Experiment gives La2Mn2O3Se2 (I4/mmm) an ordered moment of 4.15 μB (for Mn, at 6 K, by neutron powder diffraction). We ran r2SCAN on tetragonal La2Mn2O3Se2 (I4/mmm) and found that its largest atomic magnetic moment is 3.92 μB, its μ_0M_s is 0.00 T and its energy advantage of parallel spin alignment over the best alternative arrangement is -172 meV per magnetic atom. When Mn5Ni8Cu3Ga4 (I4mm) is calculated with r2SCAN, the largest atomic magnetic moment is 3.74 μB, the μ_0M_s is 1.11 T, the magnitude of the spin polarization at the Fermi level is 6 % and the energy advantage of parallel spin alignment over the best alternative arrangement is 7 meV per magnetic atom. When SrCrO3 (tetragonal perovskite, P4/mmm) is measured, the ordered moment is 0.8 μB (for Cr, minority tetragonal phase). We ran r2SCAN on cubic perovskite SrCrO3 and found that its largest atomic magnetic moment is 1.59 μB, its μ_0M_s is 0.00 T, its magnitude of the spin polarization at the Fermi level is 0.0 % and its energy advantage of parallel spin alignment over the best alternative arrangement is -79 meV per magnetic atom. We ran r2SCAN on tetragonal CaCoN (P42/mmc) and found that its largest atomic magnetic moment is 1.40 μB, its μ_0M_s is 0.00 T and its energy advantage of parallel spin alignment over the best alternative arrangement is -241 meV per magnetic atom. We ran r2SCAN on Mn6NiZnSn (P3m1) and found that its largest atomic magnetic moment is 3.84 μB and its energy advantage of parallel spin alignment over the best alternative arrangement is -135 meV per magnetic atom. We ran r2SCAN on tetragonal CsCo2S2 (I4/mmm) (remark: the magnetic order is undecided) and found that its largest atomic magnetic moment is 2.22 μB, its μ_0M_s is 0.00 T, its magnitude of the spin polarization at the Fermi level is 0.0 % and its energy advantage of parallel spin alignment over the best alternative arrangement is 0.0 meV per magnetic atom. We ran r2SCAN+U on trigonal LaCoMnO6 (P312) (remark: the magnetic order is undecided) and found that its largest atomic magnetic moment is 2.50 μB, its μ_0M_s is 0.11 T and its energy advantage of parallel spin alignment over the best alternative arrangement is -122 meV per magnetic atom. In the lab, MnO (Fm-3m) shows an ordered moment of 4.55 μB (rhombohedrally distorted rocksalt, antiferromagnetic, for Mn, 7.7 K, neutron powder diffraction). We ran r2SCAN+U on rock-salt MnO (Fm-3m) and found that its largest atomic magnetic moment is 4.25 μB, its μ_0M_s is 0.00 T and its energy advantage of parallel spin alignment over the best alternative arrangement is -71 meV per magnetic atom.